DFT results

OFR2 predicts that cubic CeGa (space group Pm-3m) has a mean atomic volume of 24 Å^3/atom.

r2SCAN meta-GGA gives NaCdI3 (space group R-3) a mean atomic volume of 37 Å^3/atom.

r2SCAN meta-GGA gives Cs3WO8 (space group I-42m) a mean atomic volume of 19 Å^3/atom.

rev-vdW-DF2 predicts that monoclinic SnGeSSe3 (space group P2_1/m) has a mean atomic volume of 24 Å^3/atom.

HSE06 hybrid DFT gives rhombohedral Au2CuIn4 (space group R-3m) a mean atomic volume of 22 Å^3/atom.

In the lab, PVO4 (Cmcm) shows a volume of 10.65 Å³/atom (diffraction). r2SCAN meta-GGA gives orthorhombic PVO4 (space group Cmcm) a mean atomic volume of 10 Å^3/atom.

SevenNet-l3i5 (machine-learned potential) predicts that Sr2Au3AlPb4 (space group P-4m2) has a mean atomic volume of 28 Å^3/atom.

PET-OMat-S (machine-learned potential) predicts that tetragonal MnAu9Cu2 (space group P4/mmm) has a mean atomic volume of 17 Å^3/atom.

WC predicts that In2TiF6 (space group P-3m1) has a mean atomic volume of 16 Å^3/atom.

r2SCAN meta-GGA gives tetragonal Ti3Mo4 (space group I4/mmm) (external pressure of 2.5 GPa) a mean atomic volume of 16 Å^3/atom.

r2SCAN+D3(BJ) gives N3Cl (space group Cmc21) (at 2 GPa) a mean atomic volume of 15 Å^3/atom.

r2SCAN meta-GGA gives cubic TiMnIrRu (space group F-43m) a mean atomic volume of 14 Å^3/atom.

r2SCAN+D4 gives monoclinic C6H8N2O4S (space group P2_1/m) a mean atomic volume of 10 Å^3/atom.

In the lab, C6H6N2O2 (Pna21) at ambient pressure shows a volume of 9.22 Å³/atom (100 K, diffraction). r2SCAN+D3(BJ)-ATM predicts that C6H6N2O2 (space group Pna21) (at 4 GPa) (remark: doubtful: the cell isn't fully relaxed) has a mean atomic volume of 8 Å^3/atom.

SevenNet-0 (machine-learned potential) gives tetragonal CaNiO2 (space group P4/mmm) a mean atomic volume of 12 Å^3/atom.

DFT-LDA gives monoclinic Ti4Si2SnPb (space group P2/m) a mean atomic volume of 18 Å^3/atom.

DFT (PBEsol) gives rhombohedral LiOsI6 (space group R-3m) (external pressure of 1 GPa) a mean atomic volume of 39 Å^3/atom.

r2SCAN meta-GGA predicts that orthorhombic Y4IrTe3 (space group Cmmm) has a mean atomic volume of 29 Å^3/atom.

HSE06 hybrid DFT predicts that trigonal MgCdZn2Te4 (space group P3m1) has a mean atomic volume of 32 Å^3/atom.

r2SCAN meta-GGA gives monoclinic BaTiAs2O8 (space group C2/m) a mean atomic volume of 15 Å^3/atom.

HSE06 hybrid DFT gives triclinic AlAsSSe3 (space group P1) (+0.8% axial strain in the [010] direction) a mean atomic volume of 28 Å^3/atom.

PET-OMat-S (machine-learned potential) predicts that monoclinic CaNbVO6 (space group Cm) has a mean atomic volume of 14 Å^3/atom.

Measurements on unstrained RhIn (Pm-3m) find a volume of 16.32 Å³/atom (diffraction). OFR2 gives CsCl-type RhIn (space group Pm-3m) (+0.5% (110) biaxial strain) a mean atomic volume of 16 Å^3/atom.

rVV10 predicts that monoclinic Ti2PtS6 (space group C2/m) (external pressure of 6 GPa) has a mean atomic volume of 18 Å^3/atom.

PET-OMat-S (machine-learned potential) gives tetragonal Ni5GeAs (space group P4/mmm) a mean atomic volume of 12 Å^3/atom.

GFN1-xTB (tight binding) predicts that trigonal NbMo2S3Se3 (space group P3m1) (+1% axial strain in the [1-100] direction) (remark: doubtful: it relaxed to a cell whose proportions differ from the given one's by over 8%) has a mean atomic volume of 18 Å^3/atom.

PET-OMat-S (machine-learned potential) predicts that Zr2NbRh2 (space group Immm) has a mean atomic volume of 19 Å^3/atom.

HSE06 hybrid DFT gives BaCa3S4 (space group Cmmm) a mean atomic volume of 26 Å^3/atom.

rVV10 gives orthorhombic C2Cl4N3P (space group Cmcm) (external pressure of 1 GPa) a mean atomic volume of 18 Å^3/atom.

r2SCAN meta-GGA predicts that ZnAl4P4S (space group R3m) has a mean atomic volume of 20 Å^3/atom.

rev-vdW-DF2 gives monoclinic VSn2Se6 (space group C2/m) a mean atomic volume of 24 Å^3/atom.

DFT (PBEsol) predicts that Ag3HfF7 (space group Cm) has a mean atomic volume of 14 Å^3/atom.